Computed values

When substitutional tin on the antimony site (Sn_Sb) in K3SbSe4 (space group R3c) (1 in every 4 substituted) is calculated with DFT-PBE, the unit cell dimension a is 11.80 angstrom, the c lattice constant is 13.49 angstrom, the avg. dopant–NN distance (4 neighbors) is 2.565 angstrom and the per-atom volume change ΔV/V_0 is -0.141 %.
We ran PET-OMat-S (machine-learned potential) on Al6CoNi2 (space group P-31m) and found that its mean atomic volume is 14 Å³ per atom.
We ran DFT-r2SCAN on the neutral aluminum vacancy (V_Al) (next to 4 As) in Al6As4SbP (space group C222) (24-site supercell) and found that its average outward relaxation of the first-neighbor shell around the defect is 0.033 angstrom and its maximum host-atom displacement is 0.119 angstrom.
When Ga2NP(11-20) (space group P3m1) (film thickness 3.6 Å) is calculated with DFT-PBEsol (remark: doubtful: it includes the strain energy of another functional's geometry), the surface energy is 0.4 J/m^2.
When m-HfO2 is calculated with RPBE (remark: doubtful: it includes the strain energy of another functional's geometry), the formation energy is -3.4 eV/atom. Experiment gives HfO2 (P21/c) a formation enthalpy of -1140 kJ/mol (monoclinic, 298 K).
When Zn2SeTe (space group P3m1) is calculated with DFT-PBEsol, the elastic stiffness constant C13 is 32.40 GPa, the elastic stiffness constant C33 is 110.6 GPa and the elastic stiffness constant C44 is 20.87 GPa.
We ran PET-MAD-S 1.6 (machine-learned potential) on the neutral tantalum vacancy (V_Ta) (site 3 of 3) in TaNbN2 (space group Pm) (24-atom cell, μ_i = μ_i(pure element)) and found that its formation energy E_f is 3.9 eV.
When substitutional zinc on the cadmium site (Zn_Cd) (next to 1 Se and 3 Te) in Cd2HgSeTe2 (space group P3m1) (1 in every 8 substituted) is calculated with DFT-r2SCAN, the unit cell dimension a is 4.537 angstrom, the c lattice constant is 11.03 angstrom, the avg. dopant–NN distance (4 neighbors) is 2.614 angstrom and the per-atom volume change ΔV/V_0 is -1.829 %.
When the (110) surface of K2Zn6O7 (space group P42/mnm) (7.7 Å film) is calculated with MACE-MPA-0 (machine-learned potential), the surface energy is 0.8 J/m^2.
When the neutral nitrogen vacancy (V_N) (site 2 of 3) in ZrTi7N4 (space group Amm2) (24-atom cell, μ_i = μ_i(pure element)) is calculated with DFT-PBE, the formation energy E_f is 4.2 eV.
We ran DFT-r2SCAN on Pb substituting for In (next to 3 As and 1 P) in In2PAs (space group R3m) (under +3% of biaxial strain in the (0001) plane ({111} on the underlying cubic axes), 1 in 14) (remark: doubtful: it includes the strain energy of another functional's geometry) and found that its substitutional energy is 1.1 eV.
When the (110) surface of L10 NiFe (space group P4/mmm) (7.0 Å film) is calculated with DFT-PBEsol, the work function is 4.7 eV.
We ran HSE06@PBE on SrH2(111) (space group Fm-3m) (film thickness 10.2 Å) and found that its calculated direct gap E_g,dir is 3.913 eV.
When HfTiV2Si8 (space group Cm) is calculated with DFT-PBEsol (remark: doubtful: it includes the strain energy of another functional's geometry), the formation energy is -0.5 eV/atom.
When SrZn2Sb2(11-20) (space group P-3m1) (film thickness 9.0 Å) is calculated with DFT-r2SCAN, the ionisation energy is 3.9 eV.
When Cd4SeSTe2 (space group Pm) is calculated with DFT-PBEsol, the ρ is 5.589 g/cm³, the average distance from each atom to its closest neighbor is 2.629 angstrom, the mean interatomic distance between sulfur and its 4 nearest neighbouring atoms is 2.580 angstrom and the mean interatomic distance between selenium and its 4 nearest neighbouring atoms is 2.676 angstrom.
We ran r2SCAN+rVV10 on a neutral Hf-on-Ag antisite in HfAgGa2 (space group P4/mmm) (32-atom cell, from the pure elements) (remark: doubtful: it includes the strain energy of another functional's geometry) and found that its formation energy E_f is -0.1 eV.
When an isolated sheet of HfZrS2Te2 (space group Pm) (1 monolayer) is calculated with optB88-vdW, the energy of cleavage is 0.4 J/m^2.
We ran DFT (LDA) on an isolated sheet of 4H-NbSe2 (2L) and found that its average DOS within approximately ±0.2 eV of the Fermi level is 0.908 states/eV per atom.
We ran DFT-PBEsol on Li3In2CoO6 (space group C2/m) (remark: doubtful) and found that its static dielectric constant is 18.
We ran vdW-DF-cx on a (111) slab of cuprite (Cu2O) (film thickness 4.9 Å) and found that its electron affinity (EA) is 4.5 eV. In the lab, Cu2O (cuprite, Pn-3m) shows an electron affinity of 3.2 eV.
When In2AlGaS6 (space group R3) is calculated with DFT-PBE, the harmonic average of the effective mass of holes over crystal directions is 0.674 mₑ and the energy relative to the composition-weighted average of InGaS3 and InAlS3 in their R3c forms is 1.468 meV/atom.
We ran LDA (VWN) on an isolated sheet of TaSTe (space group R3m) (3L) and found that its average DOS within approximately ±0.2 eV of the Fermi level is 0.748 states/eV per atom.
When InSe (space group Pnnm) is calculated with DFT-PBEsol, the formation energy is -0.5 eV/atom. When InSe (R3m) is measured, the formation enthalpy is -118 kJ/mol, or -0.611 eV per atom (at 298 K).